Computed values

* Co₂Ni₃Cu₂ intermetallic in No. 8, +1.6% uniaxial strain along [001]: PBEsol volume 10.7 Å³/atom
* ε-HfH2 in I4/mmm: PBE calculated band gap 0.00 eV
* Cd₂SSe in No. 160: PBE volume 27.9 Å³/atom
* wurtzite GaSb: PBEsol energy of formation -0.11 eV/atom; vs measured: GaSb (ZnS type, F-43m): formation enthalpy -41.7 kJ/mol (298 K)
* niobium nitride NbN in No. 186: PBE density 6.713 g/cm³, mean distance to the nearest neighbour 1.983 Å, lattice constant a 3.188 Å, lattice constant c 6.009 Å, shortest distance from Nb to another atom 1.983 Å; vs measured: NbN (phase not stated): density 8.4 g/cm³ (298 K)
* AsO₄Ta in No. 65, at 3 GPa: PBEsol lattice constant a 6.695 Å, lattice constant b 6.836 Å, lattice constant c 3.097 Å, density 7.493 g/cm³, mean distance to the nearest neighbour 1.996 Å, shortest distance from Ta to its first shell of neighbours 1.955 Å
* tungsten iron boride WFeB₈ in No. 12: PBE density of states within about 0.2 eV of the Fermi level 0.110 states/eV per atom
* CrB-type CaSi, -3% uniaxial strain along [010], other dimensions held: PBE mean distance to the nearest neighbour 2.739 Å, shortest distance from Ca to its first shell of neighbours 3.038 Å, longest distance from Ca to its first shell of neighbours 3.902 Å
* nickel silver silicide NiAgSi₄ in No. 123, -3% biaxial strain in the (001) plane: WC calculated band gap 0.00 eV
* AgCuAl₂ intermetallic in No. 10: PET-OMAD-S (machine-learned potential) bulk modulus 112 GPa
* calcium lead oxide Ca₂PbO₄ in No. 55: MACE-MPA-0 (machine-learned potential) volume 14.3 Å³/atom; vs measured: volume 13.73 Å³/atom (diffraction)
* As₄S₄SeTe in No. 44, +3% uniaxial strain along [100], other dimensions held: LDA (remark: doubtful: it relaxed to a cell whose proportions differ from the given one's by over 8%) energy relative to the unstrained cell 6.371 meV/atom, uniaxial stress, positive in tension 2.739 GPa
* C₂SiSn in No. 160: PET-OMAD-S (machine-learned potential) elastic constant C44 84.39 GPa, Poisson's ratio (Hill average) 0.207, longitudinal speed of sound in a polycrystal 7.330 km/s, transverse speed of sound in a polycrystal 4.457 km/s, elastic Debye temperature 616.2 K
* F₃MgOV in No. 20: PBE+U net moment 0.33 μB/atom
* magnesium mercury selenide MgHgSe₂ in No. 160, +2% biaxial strain in the (10-10) plane, other dimensions held: HSE06@PBE calculated smallest direct gap 1.007 eV
* yttrium scandium oxide YScO₃ in No. 167: PBEsol calculated band gap 3.77 eV; vs measured: YScO3 (amorphous): band gap 6.0 eV (film)
* HgPbSSe in No. 156: HSE06 calculated band gap 1.03 eV
* ZrSnSSe3 in P3m1, +2.4% biaxial strain in the (0001) plane: r²SCAN+D3(BJ) volume 26.1 Å³/atom
* cadmium zinc tin oxide CdZnSn₂O₆ in No. 146: PET-OMAD-S (machine-learned potential) volume 12.2 Å³/atom
* wurtzite GaN in No. 186, +2.4% biaxial strain in the (11-20) plane: PBE (remark: doubtful) static permittivity 11.7; vs measured: unstrained GaN (2H, P63mc): static permittivity 9.9 (300 K)
* manganese germanide Mn₃Ge in No. 221: PBEsol (remark: without LO-TO splitting) top optical phonon 306 cm-1
* CoPd in Pm-3m: r2SCAN net moment 1.20 μB/atom; vs measured: CoPd (alloy, Fm-3m): saturation moment per atom 1.165 μB (magnetic induction)
* pyrite-type OsS2 in Pa-3: PBE (remark: doubtful) density of states within about 0.4 eV of the Fermi level 0.062 states/eV per atom
* SbNb2AsO10 in Pm, +3.6% biaxial strain in the (001) plane, other dimensions held: r2SCAN mean distance to the nearest neighbour 1.890 Å, shortest distance from As to its first shell of neighbours 1.729 Å, longest distance from As to its first shell of neighbours 2.266 Å
* TiAl in P2/m: PBEsol shortest distance from Ti to its first shell of neighbours 2.733 Å, longest distance from Ti to its first shell of neighbours 3.276 Å
* Sb₄SeTe₅ in No. 8: r²SCAN+D3(BJ) lattice constant a 15.21 Å, lattice constant b 4.206 Å, lattice constant c 10.17 Å, density 6.178 g/cm³, mean distance to the nearest neighbour 2.806 Å, β of the conventional cell 95.98 °
* fluorite HfO₂, at 6 GPa: PBE mean electronic relative permittivity 5.290, long-wavelength refractive index (mean over directions) 2.300, birefringence (extraordinary less ordinary index) 0.000; vs measured: HfO2 (phase not stated) at ambient pressure: electronic permittivity 4 (from refractive index squared), refractive index 2.122 (at 589 nm)
* L11 CuNi in No. 166: PBEsol (remark: doubtful) net moment 0.09 μB/atom
* sodium lanthanum manganese oxide NaLaMnO₄ in No. 129: PBE+U net moment 0.43 μB/atom
* BaNiO3-type BaS₃Ti, at 1.5 GPa: PBE change in volume -3.182 %
* 10H-SZn in No. 186, started as P63mc: SevenNet-l3i5 (machine-learned potential) volume 20.2 Å³/atom; vs measured: volume 19.76 Å³/atom (10-layer polytype, diffraction)
* As₆B₃Ga₂In in No. 156: LDA volume 16.5 Å³/atom